Q: What does DFT (PBEsol) give for a 2D form of WSe<sub>2</sub> (tungsten selenide)?
A: The unit cell dimension a is 3.273 Å, the mean NN distance is 2.525 Å, the thickness between the outermost atoms is 3.349 Å, the shortest W–neighbor distance in the first coordination shell is 2.525 Å and the maximum distance from W to its first-shell neighbors is 2.525 Å.

Q: What does DFT (PBE) give for DyFe10Si2 in Immm?
A: The unit cell dimension a is 4.731 Å, the unit-cell edge length b is 8.292 Å and the c-axis length is 8.343 Å.

Task: estimate the rVV10 result for monoclinic WMoO<sub>6</sub> (tungsten molybdenum oxide) in No. 6 (under uniaxial strain of +2.4% in the [010] direction).
Answer: unit cell dimension a 3.851 Å, unit-cell edge length b 3.836 Å, c-axis length 7.189 Å, calculated density 6.053 g cm⁻³, mean NN distance 1.800 Å and shortest Mo–neighbor distance in the first coordination shell 1.685 Å

Task: estimate the DFT (PBEsol) result for tetragonal Pt<sub>2</sub>Ti<sub>2</sub>GeSi in No. 115 (under biaxial strain of +1.5% in the (001) plane).
Answer: unit cell dimension a 4.218 Å, c-axis length 5.780 Å, calculated density 9.475 g cm⁻³, mean NN distance 2.549 Å, shortest Pt–neighbor distance in the first coordination shell 2.534 Å and maximum distance from Pt to its first-shell neighbors 2.579 Å

Task: estimate the DFT (PBE) result for Ba2H6CoO6 in P21/c (+2.4% biaxial strain in the (010) plane).
Answer: unit cell dimension a 6.117 Å, unit-cell edge length b 6.359 Å, c-axis length 10.54 Å, calculated density 4.267 g cm⁻³, mean NN distance 1.274 Å and shortest Co–neighbor distance in the first coordination shell 2.028 Å
In the lab, Ba2H6CoO6 (P21/c) shows a = 6.085 Å (298 K, diffraction, on the paper's own axes).

Task: estimate the DFT (PBEsol) result for tetragonal WMoSi<sub>4</sub> (tungsten molybdenum silicide) in No. 123.
Answer: unit cell dimension a 3.198 Å, c-axis length 7.821 Å, calculated density 8.141 g cm⁻³, mean NN distance 2.592 Å, shortest Si–neighbor distance in the first coordination shell 2.574 Å and maximum distance from Si to its first-shell neighbors 2.624 Å

Q: What does DFT (PBE) give for tetragonal Cd<sub>5</sub>STe<sub>4</sub> in No. 139 (1.5 GPa)?
A: The unit cell dimension a is 4.210 Å, the c-axis length is 30.07 Å, the calculated density is 6.884 g cm⁻³, the mean NN distance is 2.867 Å and the average Cd-site bond length (6 nearest neighbors) is 2.991 Å.

Q: What does DFT (PBE) give for Sn3Si5Ge8 in Pmm2?
A: The unit cell dimension a is 4.113 Å, the unit-cell edge length b is 8.235 Å, the c-axis length is 11.70 Å, the calculated density is 4.515 g cm⁻³ and the mean NN distance is 2.491 Å.

Task: estimate the DFT (PBE) result for Pb2ZrHfO6 in P4mm (-0.5% biaxial strain in the (001) plane).
Answer: unit cell dimension a 4.134 Å, c-axis length 8.584 Å, calculated density 8.829 g cm⁻³, mean NN distance 2.148 Å, shortest O–neighbor distance in the first coordination shell 1.976 Å and maximum distance from O to its first-shell neighbors 2.279 Å

Task: estimate the PBE+U result for monoclinic Ag<sub>2</sub>MnV<sub>3</sub>O<sub>10</sub> (silver manganese vanadium oxide) in No. 6.
Answer: unit cell dimension a 5.177 Å, unit-cell edge length b 3.645 Å, c-axis length 11.65 Å and lattice angle β of the conventional cell 92.20 °

Task: estimate the DFT (PBE) result for Cu2GaAlS4 in I-4.
Answer: unit cell dimension a 5.356 Å, c-axis length 10.59 Å, calculated density 3.849 g cm⁻³ and mean NN distance 2.297 Å

Q: What does DFT (PBEsol) give for a sheet of InP?
A: The unit cell dimension a is 4.328 Å, the mean NN distance is 2.660 Å and the thickness between the outermost atoms is 3.094 Å.

Q: What does DFT (LDA) give for tetragonal Zn<sub>5</sub>S<sub>4</sub>Te in No. 119?
A: The unit cell dimension a is 3.865 Å, the c-axis length is 27.03 Å, the calculated density is 4.793 g cm⁻³, the mean NN distance is 2.339 Å, the shortest Zn–neighbor distance in the first coordination shell is 2.315 Å and the maximum distance from Zn to its first-shell neighbors is 2.541 Å.

Task: estimate the DFT (PBEsol) result for monoclinic Al<sub>2</sub>PAs in No. 8 (1.5 GPa).
Answer: unit cell dimension a 13.00 Å, unit-cell edge length b 3.924 Å, c-axis length 6.789 Å, calculated density 3.114 g cm⁻³, mean NN distance 2.380 Å and shortest As–neighbor distance in the first coordination shell 2.431 Å

Task: estimate the DFT (PBE) result for hexagonal intermetallic LiBaBi in No. 189 (under uniaxial strain of +2% in the [0001] direction).
Answer: unit cell dimension a 8.335 Å, c-axis length 5.178 Å, calculated density 5.649 g cm⁻³, mean NN distance 3.344 Å, shortest Bi–neighbor distance in the first coordination shell 3.247 Å and maximum distance from Bi to its first-shell neighbors 3.591 Å

Task: estimate the DFT (PBE) result for tetragonal Cd<sub>2</sub>TeS in No. 115.
Answer: unit cell dimension a 4.444 Å, c-axis length 6.256 Å, calculated density 5.167 g cm⁻³ and mean NN distance 2.669 Å

Task: estimate the DFT (PBE) result for hexagonal intermetallic Tm<sub>2</sub>Co<sub>3</sub>Sn in No. 194.
Answer: unit cell dimension a 5.339 Å and c-axis length 8.225 Å

Q: What does DFT (PBEsol) give for CoNiSi2 in Pmm2?
A: The unit cell dimension a is 2.866 Å, the unit-cell edge length b is 3.290 Å, the c-axis length is 4.705 Å, the calculated density is 6.504 g cm⁻³, the mean NN distance is 2.337 Å and the shortest Co–neighbor distance in the first coordination shell is 2.335 Å.

Q: What does DFT (PBEsol) give for orthorhombic HfZrTi<sub>2</sub>O<sub>8</sub> (hafnium zirconium titanium oxide) in No. 25?
A: The unit cell dimension a is 3.457 Å, the unit-cell edge length b is 3.493 Å, the c-axis length is 10.26 Å, the calculated density is 6.617 g cm⁻³ and the mean NN distance is 1.980 Å.

Q: What does DFT (r2SCAN) give for stannite-type HgCu<sub>2</sub>GeS<sub>4</sub> (under biaxial strain of -2% in the (001) plane)?
A: The unit cell dimension a is 5.399 Å, the c-axis length is 10.77 Å, the calculated density is 5.591 g cm⁻³, the mean NN distance is 2.296 Å, the shortest Ge–neighbor distance in the first coordination shell is 2.249 Å and the maximum distance from Ge to its first-shell neighbors is 2.249 Å.
Experiment gives unstrained HgCu2GeS4 (low-temperature tetragonal, I-42m) a density of 5.5339 g/cm³ (calculated from X-ray cell). Experiment gives unstrained HgCu2GeS4 (I-42m) a = 5.49 Å.

Q: What does DFT (PBE) give for monoclinic NaCu<sub>3</sub>Ru<sub>2</sub>S<sub>6</sub> (sodium copper ruthenium sulfide) in No. 12?
A: The unit cell dimension a is 6.371 Å, the unit-cell edge length b is 11.02 Å, the c-axis length is 7.276 Å, the calculated density is 4.198 g cm⁻³, the mean NN distance is 2.236 Å and the lattice angle β of the conventional cell is 109.6 °.

Task: estimate the DFT (LDA) result for trigonal SnHf<sub>3</sub>O<sub>8</sub> (tin hafnium oxide) in No. 156 (under biaxial strain of +0.5% in the (0001) plane).
Answer: unit cell dimension a 6.302 Å, c-axis length 10.16 Å, calculated density 3.717 g cm⁻³, mean NN distance 1.919 Å, shortest Sn–neighbor distance in the first coordination shell 1.920 Å and maximum distance from Sn to its first-shell neighbors 1.922 Å

Q: What does PBE+D3(BJ) give for HfZrS4 in P-3m1?
A: The unit cell dimension a is 3.616 Å, the c-axis length is 11.47 Å, the calculated density is 5.086 g cm⁻³, the mean NN distance is 2.546 Å, the shortest S–neighbor distance in the first coordination shell is 2.540 Å and the maximum distance from S to its first-shell neighbors is 2.553 Å.

Task: estimate the DFT (PBEsol) result for a 2D form of CrOCl.
Answer: unit cell dimension a 3.159 Å, unit-cell edge length b 3.836 Å, mean NN distance 2.079 Å and thickness between the outermost atoms 5.045 Å

Q: What does DFT (PBE) give for tetragonal TaVO<sub>5</sub> (tantalum vanadium oxide) in No. 107?
A: The unit cell dimension a is 5.143 Å, the c-axis length is 9.229 Å, the calculated density is 4.243 g cm⁻³ and the mean NN distance is 1.817 Å.

Task: estimate the DFT (PBEsol) result for tetragonal ZrO<sub>2</sub> (under uniaxial strain of +1% in the [110] direction).
Answer: unit cell dimension a 3.600 Å, c-axis length 5.169 Å, calculated density 6.108 g cm⁻³, mean NN distance 2.080 Å, shortest Zr–neighbor distance in the first coordination shell 2.080 Å and maximum distance from Zr to its first-shell neighbors 2.080 Å
In experiments on unstrained ZrO2 (P42/nmc), a = 3.599, c = 5.159 Å (powder X-ray diffraction). In experiments on unstrained ZrO2 (tetragonal, P42/nmc), the density is 6.09 g/cm³ (ceramic, Y2O3-stabilised).

Task: estimate the rev-vdW-DF2 result for WMo3S3Te5 in Pm (at 1 GPa).
Answer: unit cell dimension a 5.807 Å, unit-cell edge length b 3.379 Å, c-axis length 13.71 Å, calculated density 7.451 g cm⁻³, mean NN distance 2.538 Å and shortest Te–neighbor distance in the first coordination shell 2.709 Å

Q: What does DFT (LDA) give for bcc Ti?
A: The unit cell dimension a is 3.162 Å, the calculated density is 5.030 g cm⁻³ and the mean NN distance is 2.738 Å.
Experimentally, Ti (Im-3m) has a = 3.32 Å (β, bcc, above 880 C) and a density of 4.32 g/cm³ (β, bcc, high-temperature phase, actual measurement temperature unclear).

Q: What does DFT (PBEsol) give for trigonal SiGe in No. 156 (under biaxial strain of +0.75% in the (0001) plane)?
A: The unit cell dimension a is 3.962 Å, the c-axis length is 9.580 Å, the calculated density is 3.853 g cm⁻³, the mean NN distance is 2.391 Å, the shortest Si–neighbor distance in the first coordination shell is 2.347 Å and the maximum distance from Si to its first-shell neighbors is 2.420 Å.

Task: estimate the DFT (PBE) result for In4GaAs2Sb3 in R3m.
Answer: unit cell dimension a 4.516 Å, c-axis length 55.36 Å, calculated density 5.319 g cm⁻³, mean NN distance 2.728 Å, shortest Sb–neighbor distance in the first coordination shell 2.706 Å and maximum distance from Sb to its first-shell neighbors 2.866 Å

Task: estimate the DFT (LDA) result for monoclinic Cr<sub>5</sub>Te<sub>8</sub> (chromium telluride) in No. 12.
Answer: unit cell dimension a 11.20 Å, unit-cell edge length b 7.718 Å, c-axis length 8.706 Å, calculated density 7.364 g cm⁻³, mean NN distance 2.633 Å and lattice angle β of the conventional cell 129.9 °

Task: estimate the DFT (r2SCAN) result for monoclinic Ti<sub>2</sub>WMoC<sub>4</sub> (titanium tungsten molybdenum carbide) in No. 12 (under biaxial strain of +2% in the (001) plane).
Answer: unit cell dimension a 10.44 Å, unit-cell edge length b 3.120 Å, c-axis length 5.252 Å, calculated density 8.350 g cm⁻³, mean NN distance 2.161 Å and shortest Ti–neighbor distance in the first coordination shell 2.153 Å